Simulation summary

[HSE06] Cs3Ag2Cl3IBr [I-4m2]: a-axis length = 5.365 Å, lattice parameter c = 27.73 Å, density = 3.859 g/cm³, average distance from each atom to its closest neighbor = 3.016 Å
[HSE06+D3] PbRuO3 [P21/m]: a-axis length = 6.612 Å, unit-cell edge length b = 3.146 Å, lattice parameter c = 6.596 Å, density = 9.013 g/cm³, average distance from each atom to its closest neighbor = 2.033 Å, cell angle beta (conventional cell) = 106.9 °
[r²SCAN] Nb3VO10 [Pm]: a-axis length = 3.996 Å, unit-cell edge length b = 3.763 Å, lattice parameter c = 12.62 Å, density = 4.282 g/cm³, average distance from each atom to its closest neighbor = 1.808 Å, cell angle beta (conventional cell) = 90.09 °
[PBEsol] Pt7Ni4 [P-1], +1% biaxial strain parallel to (010): a-axis length = 4.648 Å, unit-cell edge length b = 4.622 Å, lattice parameter c = 7.140 Å, density = 17.68 g/cm³, average distance from each atom to its closest neighbor = 2.643 Å, shortest Pt–X distance (X in the first shell) = 2.620 Å
[r²SCAN] GeSb2S2Te2 [Pmm2]: a-axis length = 5.745 Å, unit-cell edge length b = 5.962 Å, lattice parameter c = 12.06 Å, density = 5.109 g/cm³, average distance from each atom to its closest neighbor = 2.585 Å
[r²SCAN] HgSe [P42/mnm]: a-axis length = 7.551 Å, lattice parameter c = 4.389 Å, density = 7.420 g/cm³, average distance from each atom to its closest neighbor = 2.638 Å; vs measured: HgSe (tiemannite, F-43m): density 8.266 g/cm³
[r²SCAN] In2AlN3 [P3m1]: a-axis length = 3.390 Å, lattice parameter c = 16.69 Å, density = 5.970 g/cm³, average distance from each atom to its closest neighbor = 2.017 Å
[r²SCAN] Ga2AlP3 [Cm], Cm order with 44% unlike pairs: a-axis length = 14.32 Å, unit-cell edge length b = 3.849 Å, lattice parameter c = 9.199 Å, density = 3.531 g/cm³, average distance from each atom to its closest neighbor = 2.360 Å, cell angle beta (conventional cell) = 105.9 °
[HSE06] ordered Ga0.375Al0.625P0.125As0.875 [Pm], uniaxial strain ε = +0.8% along [001]: a-axis length = 6.903 Å, unit-cell edge length b = 3.994 Å, lattice parameter c = 13.35 Å, density = 4.124 g/cm³, average distance from each atom to its closest neighbor = 2.438 Å, shortest P–X distance (X in the first shell) = 2.390 Å
[r²SCAN] MgZn6Se5Te2 [R3m], -0.8% biaxial strain in the (0001) plane: a-axis length = 4.088 Å, lattice parameter c = 71.44 Å, density = 5.140 g/cm³, average distance from each atom to its closest neighbor = 2.494 Å, shortest Te–X distance (X in the first shell) = 2.572 Å, largest Te–ligand distance in the first coordination shell = 2.674 Å
[r²SCAN] Mg2CuAlSe4 [I-42m]: a-axis length = 5.763 Å, lattice parameter c = 11.48 Å, density = 3.962 g/cm³, average distance from each atom to its closest neighbor = 2.448 Å
[r²SCAN+rVV10] HfNbSe2Te2 [C2/m]: a-axis length = 14.63 Å, unit-cell edge length b = 3.689 Å, lattice parameter c = 6.455 Å, density = 7.191 g/cm³, average distance from each atom to its closest neighbor = 2.695 Å, cell angle beta (conventional cell) = 114.9 °
[PBEsol] Cs2MnF5 [P4/mmm], +1.5% biaxial strain parallel to (001) (remark: not the ground state): a-axis length = 6.378 Å, lattice parameter c = 4.244 Å, density = 3.999 g/cm³, average distance from each atom to its closest neighbor = 2.211 Å, shortest Mn–X distance (X in the first shell) = 1.865 Å, largest Mn–ligand distance in the first coordination shell = 1.865 Å; vs measured: unstrained Cs2MnF5 (P4/mmm): a = 6.42, c = 4.229 Å (298 K, X-ray diffraction)
[r²SCAN] Ta3Co5 [Cmmm]: a-axis length = 6.835 Å, unit-cell edge length b = 7.794 Å, lattice parameter c = 3.878 Å, density = 13.46 g/cm³, average distance from each atom to its closest neighbor = 2.513 Å, shortest Co–X distance (X in the first shell) = 2.466 Å
[r²SCAN+D3(BJ)] RuO4 [C2/c], +2% biaxial strain in the (001) plane: a-axis length = 9.327 Å, unit-cell edge length b = 4.393 Å, lattice parameter c = 8.220 Å, density = 3.656 g/cm³, average distance from each atom to its closest neighbor = 1.689 Å, shortest O–X distance (X in the first shell) = 1.688 Å; vs measured: unstrained RuO4 (monoclinic, C2/c): density 3.29 g/cm³ (298 K)
[r²SCAN] Cu2ZnGaTe4 [Fmm2]: a-axis length = 8.437 Å, unit-cell edge length b = 8.441 Å, lattice parameter c = 12.11 Å, density = 5.949 g/cm³, average distance from each atom to its closest neighbor = 2.577 Å
[HSE06] HgCd2SSe2 [Cm]: a-axis length = 14.23 Å, unit-cell edge length b = 4.293 Å, lattice parameter c = 6.065 Å, density = 6.098 g/cm³, average distance from each atom to its closest neighbor = 2.591 Å, cell angle beta (conventional cell) = 115.2 °
[r²SCAN] orthorhombic MnAl6, uniaxial strain ε = -2.25% along [001]: a-axis length = 7.512 Å, unit-cell edge length b = 6.455 Å, lattice parameter c = 8.535 Å, density = 3.480 g/cm³, average distance from each atom to its closest neighbor = 2.475 Å, shortest Mn–X distance (X in the first shell) = 2.414 Å; vs measured: MnAl6 (Cmcm): a = 7.552, b = 6.498, c = 8.87 Å (on the paper's own axes); unstrained MnAl6 (Cmcm): density 3.27 g/cm³ (single crystal, contains slight Zn, Zn0.03Mn0.96Al6)
[r²SCAN] ordered K0.5Rb0.5SeO4F [P1], -2% biaxial strain parallel to (010): a-axis length = 5.410 Å, unit-cell edge length b = 5.979 Å, lattice parameter c = 7.464 Å, density = 3.326 g/cm³, average distance from each atom to its closest neighbor = 1.735 Å, shortest Rb–X distance (X in the first shell) = 2.774 Å
[HSE06] Cs2ScI5 [P4/mmm], uniaxial strain ε = -0.75% along [001]: a-axis length = 8.479 Å, lattice parameter c = 5.736 Å, density = 3.807 g/cm³, average distance from each atom to its closest neighbor = 3.192 Å, shortest I–X distance (X in the first shell) = 2.868 Å, largest I–ligand distance in the first coordination shell = 2.874 Å
[r²SCAN+D3(BJ)] C10H4Cl4N2O2 [C2/c], P = 6 GPa: a-axis length = 16.86 Å, unit-cell edge length b = 3.670 Å, lattice parameter c = 16.74 Å, density = 2.311 g/cm³, average distance from each atom to its closest neighbor = 1.341 Å, shortest C–X distance (X in the first shell) = 1.078 Å
[r²SCAN] Ti2Ga [Cmcm]: a-axis length = 3.034 Å, unit-cell edge length b = 13.97 Å, lattice parameter c = 4.561 Å, density = 5.684 g/cm³, average distance from each atom to its closest neighbor = 2.727 Å
[PBEsol] Dy2BiO2 [I4/mmm], at 2.5 GPa: a-axis length = 3.807 Å, lattice parameter c = 13.12 Å, density = 9.885 g/cm³, average distance from each atom to its closest neighbor = 2.452 Å, shortest Dy–X distance (X in the first shell) = 2.200 Å, largest Dy–ligand distance in the first coordination shell = 2.200 Å; vs measured: Dy2BiO2 (I4/mmm) at ambient pressure: a = 3.876 Å (powder)
[r²SCAN+D3(BJ)] ordered WSTe0.75Se0.25 [Cm], uniaxial strain ε = -2.4% along [010]: a-axis length = 27.18 Å, unit-cell edge length b = 3.229 Å, lattice parameter c = 5.752 Å, density = 8.921 g/cm³, average distance from each atom to its closest neighbor = 2.511 Å, shortest W–X distance (X in the first shell) = 2.422 Å
[r²SCAN+D3(BJ)] C12H14Ru [P212121], P = 3 GPa: a-axis length = 5.543 Å, unit-cell edge length b = 7.530 Å, lattice parameter c = 18.91 Å, density = 2.183 g/cm³, average distance from each atom to its closest neighbor = 1.121 Å, shortest H–X distance (X in the first shell) = 1.078 Å; vs measured: C12H14Ru (P212121): a = 5.953, b = 7.958, c = 19.791 Å (single crystal, 100 K, single-crystal X-ray diffraction, on the paper's own axes)
[r²SCAN+D3(BJ)] ZrSnSe2Te2 [P-3m1], +3% biaxial strain parallel to (0001): a-axis length = 4.052 Å, lattice parameter c = 12.82 Å, density = 5.675 g/cm³, average distance from each atom to its closest neighbor = 2.840 Å, shortest Sn–X distance (X in the first shell) = 2.931 Å, largest Sn–ligand distance in the first coordination shell = 2.931 Å
[r²SCAN] Zr4HfAlN6 [C2/m]: a-axis length = 12.37 Å, unit-cell edge length b = 3.260 Å, lattice parameter c = 8.049 Å, density = 7.044 g/cm³, average distance from each atom to its closest neighbor = 2.047 Å, cell angle beta (conventional cell) = 108.1 °
[PBEsol] BaGdS2 [R-3m]: a-axis length = 4.090 Å, lattice parameter c = 21.09 Å, density = 5.850 g/cm³, average distance from each atom to its closest neighbor = 2.875 Å, shortest Gd–X distance (X in the first shell) = 2.800 Å, largest Gd–ligand distance in the first coordination shell = 2.800 Å
[r²SCAN] Cs2GeF6 [Fm-3m]: a-axis length = 8.983 Å, density = 4.145 g/cm³, average distance from each atom to its closest neighbor = 2.118 Å; vs measured: a = 9.01 Å (K2PtCl6 type (J1_1)), density 4.1 g/cm³ (I1_1)
[HSE06] Mg3Ga2O6 [R3m]: a-axis length = 3.215 Å, lattice parameter c = 40.72 Å, density = 4.214 g/cm³, average distance from each atom to its closest neighbor = 1.950 Å
[r²SCAN+D3(BJ)] V2Te9 [C2/c]: a-axis length = 11.30 Å, unit-cell edge length b = 13.53 Å, lattice parameter c = 8.901 Å, density = 6.131 g/cm³, average distance from each atom to its closest neighbor = 2.731 Å, cell angle beta (conventional cell) = 95.30 °
[r²SCAN] NbVO5 [P4/nmm], -1% uniaxial strain along [001]: a-axis length = 6.785 Å, lattice parameter c = 4.047 Å, density = 3.989 g/cm³, average distance from each atom to its closest neighbor = 1.728 Å, shortest V–X distance (X in the first shell) = 1.709 Å, largest V–ligand distance in the first coordination shell = 1.709 Å